[r2SCAN+rVV10] Zr2S (Pnma): G = 68 GPa, modulus of elasticity in tension = 175 GPa
[r2SCAN+rVV10] LiGdZn2N16H32Cl8 (P2/m): formation enthalpy = -0.56 eV/atom
[r2SCAN] cubic ZrO2 (Fm-3m): mean atomic volume = 11.0 A^3/atom; vs measured: volume 10.99 Å³/atom (diffraction)
[r2SCAN] MoRhB4 (Pmma): ρ = 7.27 g/cm^3, E_hull (compound itself excluded from the hull) = 76 meV per atom, atomisation energy per atom = 6.27 eV/atom, density of states at the Fermi energy = 0.28 per eV per atom
[HSE06] MgCdZn3O5 (Pna2_1): theoretical energy gap = 2.50 eV
[optB86b-vdW] Dy15Mg2I16Cl31 (P1): formation enthalpy = -2.04 eV/atom
[HSE06] Li3AgZn2In2Al2S10 (P1): theoretical energy gap = 2.81 eV
[HSE06] BiGaO4 (P2/c): theoretical smallest direct gap = 1.18 eV
[the study of a defect in DD-RSH-CAM (with r2SCAN's lattice and size correction)] AgZn2AlTe4 (Pmn2_1), tellurium vacancy: depth of the defect donor level below the conduction band edge (DD-RSH-CAM functional) = 1.62 eV, defect acceptor ionization energy E_A − E_V from DD-RSH-CAM = 1.83 eV, ΔE between deepest V_anion level and nearest band edge (DD-RSH-CAM) = 0.98 eV
[r2SCAN] MnGe (P63/mmc), (10-12) surface: surface energy σ = 1.26 J/m²
[HSE06] BaBON (P2_1/c): theoretical energy gap = 4.05 eV
[r2SCAN+rVV10] AgBiS2 (P3121): ρ = 6.99 g/cm^3, E_hull (compound itself excluded from the hull) = -5 meV per atom, atomisation energy per atom = 3.30 eV/atom; vs measured: AgBiS2 (matildite, P-3m1): density 6.9 g/cm³ (specific gravity of mineral)
[r2SCAN] Ni2PtCu2Al5 (R-3m): formation enthalpy = -0.57 eV/atom
[HSE06] Ba7Cu8ZnSi16O48 (P1): mean atomic volume = 13.8 A^3/atom
[r2SCAN+rVV10] Rb2NaLiSrCa3I12 (C2): ρ = 3.70 g/cm^3, atomisation energy per atom = 3.25 eV/atom
[r2SCAN] Ac3Bi2Ga3O12 (Ia-3d), neutral gallium vacancy: vacancy-induced change in total magnetic moment = 0.94 μ_B
[r2SCAN] LiAc2NbO6 (P2_1/c), (011) slab: surface energy σ = 0.87 J/m²
[r2SCAN+U] CrTaO4 (I4_1md): magnetic moment = 0.00 μB per atom
[HSE06] SrSi6N8 (Imm2): theoretical energy gap = 4.46 eV; vs measured: band gap 3.6 eV (powder, diffuse reflectance edge)
[r2SCAN] Hf4TlGaPbN2 (Pmn2_1): mean atomic volume = 17.7 A^3/atom
[r2SCAN, from the elastic constants] Ti6C5Sb (R3m): polycrystalline longitudinal sound velocity = 8.38 km s⁻¹, v_t (polycrystal) = 4.99 km s⁻¹, Debye characteristic temperature from elastic data = 724 K
[r2SCAN] Sr2IrTaO6 (P2_1/c), (010) slab: surface energy σ = 1.75 J/m²
[r2SCAN+rVV10] Al2Ge5O13 (P-1): mean atomic volume = 9.1 A^3/atom
[the study of doping limits (r2SCAN+rVV10, against HSE06's band edges)] Rb3BiO3 (P2_13): n-type doping limit below the conduction band minimum = 0.58 eV